## NaGaSeTe [#24]
DFT (r2SCAN) results
heat of formation: -0.86 eV/atom

## CdHgSTe [#25]
PET-MAD-S 1.6 (machine-learned potential) results
bulk modulus B: 47 GPa

## cobalt monoboride [#62], -1.5% (010) biaxial strain
BLYP results
cell volume per atom: 7.9 Å3/atom
experiment: unstrained CoB (Pnma): volume 7.86 Å³/atom (diffraction)

## Ca2Mg3Pd [#166]
DFT (PBEsol) results
Drude plasma energy ħω_p averaged over directions: 4.915 eV
bare in-plane plasma frequency ω_p,ab: 4.896 eV
Drude plasma frequency for light polarized along c: 4.954 eV
product of resistivity and electron mean free path, averaged over directions: 14.23 10⁻¹⁶ Ω m²
basal-plane resistivity scaling figure of merit (ρ_0λ): 14.10 10⁻¹⁶ Ω m²
c-axis resistivity–mean free path product: 14.51 10⁻¹⁶ Ω m²

## VPtGe [#11], +1.5% (100) biaxial strain
PBEsol+DMFT results
largest long-lived d-shell local moment in the paramagnetic state: 0.255 μB
max. instantaneous d moment: 1.867 μB
ratio of the quasiparticle effective mass to the band mass: 1.257

## Ta2Ru [P-3m1]
SevenNet-l3i5 (machine-learned potential) results
cell volume per atom: 16.7 Å3/atom

## magnesium germanium nitride [#122]
DFT (r2SCAN) results
heat of formation: -0.71 eV/atom

## Al3P2As [P3m1], +0.75% uniaxial strain along [1-100]
hybrid DFT (HSE06) results
calculated band gap: 2.02 eV